Ba3SrCa2Tc2O12 (space group P-4)
functional: HSE12s+SOC
remark: doubtful: the run may have ended in a false, metastable or unconverged electronic or spin state
average DOS within approximately ±0.4 eV of the Fermi level: 0.263 states/eV per atom

B2 Co1 Fe1 (space group No. 14)
functional: PBEsol
average DOS within approximately ±0.4 eV of the Fermi level: 0.709 states/eV per atom
electron spin polarization in an energy window around E_F: -43.32 %
largest local spin magnetic moment μ_spin: 0.948 μ_B

Ge3 Nb4 Si5 Ti4 (space group No. 6)
functional: r2SCAN+SOC
average DOS within approximately ±0.4 eV of the Fermi level: 0.496 states/eV per atom

Mn1 Zn4 Zr1 (space group No. 216)
functional: r2SCAN
average DOS within approximately ±0.4 eV of the Fermi level: 0.514 states/eV per atom
electron spin polarization in an energy window around E_F: -42.70 %
largest local spin magnetic moment μ_spin: 3.416 μ_B

SrRuO3 (space group I4/mcm)
functional: HSE06
average DOS within approximately ±0.4 eV of the Fermi level: 0.183 states/eV per atom
electron spin polarization in an energy window around E_F: -98.84 %
largest local spin magnetic moment μ_spin: 1.258 μ_B
expt.: SrRuO3 (Pnma): ordered moment = 1.4 μB (for Ru, neutron powder diffraction)

Pt1 Se8 Sn2 Ta1 (space group No. 6), neutral vacant Se site (site 6 of 8), supercell size: 36 atoms
functional: HSE06+D3(BJ)
average DOS within approximately ±0.4 eV of the Fermi level: 0.161 states/eV per atom

Ir1 Ru2 Sc3 (space group No. 123)
functional: PBEsol
average DOS within approximately ±0.4 eV of the Fermi level: 0.689 states/eV per atom

Ni3 Si4 Ti1 (space group No. 6)
functional: PBEsol
average DOS within approximately ±0.4 eV of the Fermi level: 0.536 states/eV per atom

SrBiAs (space group Cmcm), neutral As-on-Bi antisite, 30-atom cell
functional: vdW-DF3-opt1
remark: doubtful: the cells may differ in a second way, such as a distortion that only some of them made, so their differences needn't come from the stated change
average DOS within approximately ±0.4 eV of the Fermi level: 0.374 states/eV per atom

ZrPtPdIn (space group F-43m), neutral Pt-on-In antisite, 32-atom cell
functional: HSE06
average DOS within approximately ±0.4 eV of the Fermi level: 0.458 states/eV per atom

Al2 Au3 Ga1 (space group No. 11)
functional: HSE06
average DOS within approximately ±0.4 eV of the Fermi level: 0.231 states/eV per atom

Cu1 Ir4 La2 Si3 (space group No. 115), neutral vacant Ir site (site 2 of 3), supercell size: 30 atoms
functional: r2SCAN+SOC
average DOS within approximately ±0.4 eV of the Fermi level: 0.497 states/eV per atom

As3 Ba2 Pd4 Zn1 (space group No. 115), neutral As on the Pd site (site 1 of 3), supercell size: 30 atoms
functional: HSE12s
average DOS within approximately ±0.4 eV of the Fermi level: 0.356 states/eV per atom

Ge1 Zr2 (space group No. 157), neutral vacant Ge site (site 2 of 2), supercell size: 27 atoms
functional: AM05
average DOS within approximately ±0.4 eV of the Fermi level: 0.829 states/eV per atom

Rh4Cu2B3 (space group Amm2), neutral Rh vacancy (site 2 of 4), 36-atom cell
functional: r2SCAN
average DOS within approximately ±0.4 eV of the Fermi level: 0.293 states/eV per atom

Mn3Al10 (space group P63/mmc), Re substituting for Mn, 1 in 6
functional: HSE06
average DOS within approximately ±0.4 eV of the Fermi level: 0.302 states/eV per atom
electron spin polarization in an energy window around E_F: -21.27 %
total spin moment per cell: 12.78 μ_B
largest local spin magnetic moment μ_spin: 3.198 μ_B

As1 Ga3 In1 Sb3 (space group No. 8), neutral vacant In site, supercell size: 32 atoms
functional: HSE06
average DOS within approximately ±0.4 eV of the Fermi level: 0.325 states/eV per atom

C3 Ge1 Si3 Sn1 (space group No. 156)
functional: PBEsol
average DOS within approximately ±0.4 eV of the Fermi level: 0.178 states/eV per atom

TiV2Co9 (space group P4/mmm), Nb substituting for V, 1 in 8
functional: PBEsol
average DOS within approximately ±0.4 eV of the Fermi level: 1.136 states/eV per atom

Ge1 In4 Se8 Sn1 (space group No. 160), neutral vacant Se site (next to 4 In), supercell size: 28 atoms
functional: r2SCAN
average DOS within approximately ±0.4 eV of the Fermi level: 0.121 states/eV per atom

Hf6 N1 O1 (space group No. 163)
functional: PBEsol
average DOS within approximately ±0.4 eV of the Fermi level: 0.547 states/eV per atom

Ge3 Si10 Sn1 (space group No. 160), neutral vacant Ge site (site 1 of 3), supercell size: 42 atoms
functional: r2SCAN
average DOS within approximately ±0.4 eV of the Fermi level: 0.101 states/eV per atom

Hf2TiInC (space group P4/mmm), neutral C vacancy, 30-atom cell
functional: PBEsol
average DOS within approximately ±0.4 eV of the Fermi level: 0.748 states/eV per atom

D03 Fe3Si, Pt-for-Si substitution, 1 of 8 replaced
functional: r2SCAN+rVV10
average DOS within approximately ±0.4 eV of the Fermi level: 0.735 states/eV per atom
electron spin polarization in an energy window around E_F: -45.77 %
total spin moment per cell: 56.02 μ_B
largest local spin magnetic moment μ_spin: 2.690 μ_B

FeCo3Ni (space group R3m), Ru substituting for Fe, 1 in 7
functional: PBEsol
average DOS within approximately ±0.4 eV of the Fermi level: 1.246 states/eV per atom
electron spin polarization in an energy window around E_F: -37.99 %
total spin moment per cell: 51.1 μ_B
largest local spin magnetic moment μ_spin: 2.179 μ_B

UAl3 (space group Pm-3m), neutral H interstitial, 32-atom cell
functional: HSE06
average DOS within approximately ±0.4 eV of the Fermi level: 0.334 states/eV per atom
total spin moment per cell: 0.000 μ_B
largest local spin magnetic moment μ_spin: 2.364 μ_B

In1 Ni5 P1 (space group No. 123), Ag-for-Ni substitution (12-fold site), 1 of 20 replaced
functional: HSE06
average DOS within approximately ±0.4 eV of the Fermi level: 0.210 states/eV per atom

Al3 Co1 Mg2 (space group No. 194), neutral vacant Mg site, supercell size: 36 atoms
functional: r2SCAN-L
average DOS within approximately ±0.4 eV of the Fermi level: 0.539 states/eV per atom

Ga2 Pd1 Sr1 Zn1 (space group No. 119)
functional: HISS
average DOS within approximately ±0.4 eV of the Fermi level: 0.388 states/eV per atom

Hf1 Ni1 Pt2 Si4 (space group No. 6), neutral vacant Pt site (10-fold site), supercell size: 32 atoms
functional: LDA
average DOS within approximately ±0.4 eV of the Fermi level: 0.376 states/eV per atom

HfZrCS (space group P-6m2), neutral S vacancy (next to 6 Zr), 32-atom cell
functional: HSE06
average DOS within approximately ±0.4 eV of the Fermi level: 0.213 states/eV per atom

N6 Nb1 Ti1 Zr4 (space group No. 156), neutral Nb on the Zr site (site 4 of 4), supercell size: 48 atoms
functional: r2SCAN
remark: doubtful: the cells may differ in a second way, such as a distortion that only some of them made, so their differences needn't come from the stated change
average DOS within approximately ±0.4 eV of the Fermi level: 0.351 states/eV per atom